DFT results

Task: estimate the HSE result for ZnSbAs (P2₁3, #198) (P = 1 GPa).
Answer: average DOS within approximately ±0.4 eV of the Fermi level 0.454 states/eV per atom

Task: estimate the HSE result for CoRb₂F₆ (Fm-3m, #225).
Answer: theoretical electronic band gap 2.27 eV

Task: estimate the GGA-PBEsol result for Ti3InN (Pm-3m) (-2.4% uniaxial strain along [001]).
Answer: mean atomic volume 14.2 Å³ per atom

Q: What does EAM (force field) give for Ni₄Pt (Immm, #71)?
A: The compression modulus is 194 GPa.

Experimentally, unstrained LiO (P63/mmc) has an optical gap of 3.0 eV (powder, 295 K, UV/Vis diffuse reflectance).
Task: estimate the SCAN result for Föppl-structure dilithium peroxide (-4.5% (10-10) biaxial strain, out-of-plane dimension fixed).
Answer: theoretical minimum direct energy gap 3.283 eV

Q: What does HSE give for Hf2Au4Cd3 (P-3m1)?
A: The mean atomic volume is 19.2 Å³ per atom.

Q: What does r²SCAN give for Cd₆S₂SeTe₃ (P3m1, #156) ((10-10) biaxial strain, ε = -2.4%)?
A: The strain-induced change in total energy is 8.237 meV/atom and the average in-plane stress (σ_xx + σ_yy)/2 (tensile > 0) is -1.664 GPa.

Q: What does GGA-PBEsol give for Ni₄PdMn₃ (I4/mmm, #139)?
A: The average DOS within approximately ±0.2 eV of the Fermi level is 1.142 states/eV per atom, the spin polarisation near the Fermi level is 11.73 % and the largest local magnetic moment (spin contribution) is 3.271 Bohr magnetons.

Q: What does r²SCAN give for Fe2Si (P-62m)?
A: The average DOS within approximately ±0.2 eV of the Fermi level is 0.402 states/eV per atom, the spin polarisation near the Fermi level is -66.42 % and the largest local magnetic moment (spin contribution) is 2.546 Bohr magnetons.

Q: What does SevenNet-0 (machine-learned potential) give for Ga₆IrBa (P4/mmm, #123)?
A: The polycrystalline shear modulus in the Voigt-Reuss-Hill approximation is 16.60 GPa, the Young's modulus (Voigt–Reuss–Hill average) is 45.94 GPa, the C11 is 93.10 GPa, the C12 is 47.29 GPa, the C13 is 54.77 GPa and the C33 is 94.94 GPa.

Task: estimate the r²SCAN result for Pd₃Ba₂O₅ (Cmmm, #65) (P = 15 GPa) (remark: doubtful).
Answer: length of lattice vector c 3.434 Å

Q: What does GGA-PBEsol give for Ag₆SeO₆ (R-3, #148) (cell parameters taken from Ag₆TeO₆)?
A: The average DOS within approximately ±0.4 eV of the Fermi level is 0.297 states/eV per atom.

Task: estimate the MACE-MPA-0 (machine-learned potential) result for InCu₂U₂ (P4/mbm, #127) (remark: not the ground state).
Answer: mean atomic volume 20.4 Å³ per atom

Task: estimate the LDA result for Pt₈Zr (I4/mmm, #139).
Answer: theoretical electronic band gap 0.00 eV

Q: What does B1WC give for RhBaO₆I (P312, #149)?
A: The theoretical electronic band gap is 3.18 eV.

Experimentally, unstrained USb2 (P4/nmm) has an ordered moment of 1.88 μB (for U).
Task: estimate the WC result for USb2 (P4/nmm) (+1.5% uniaxial strain along [100], other dimensions held).
Answer: average DOS within approximately ±0.4 eV of the Fermi level 2.183 states/eV per atom and largest local magnetic moment (spin contribution) 1.813 Bohr magnetons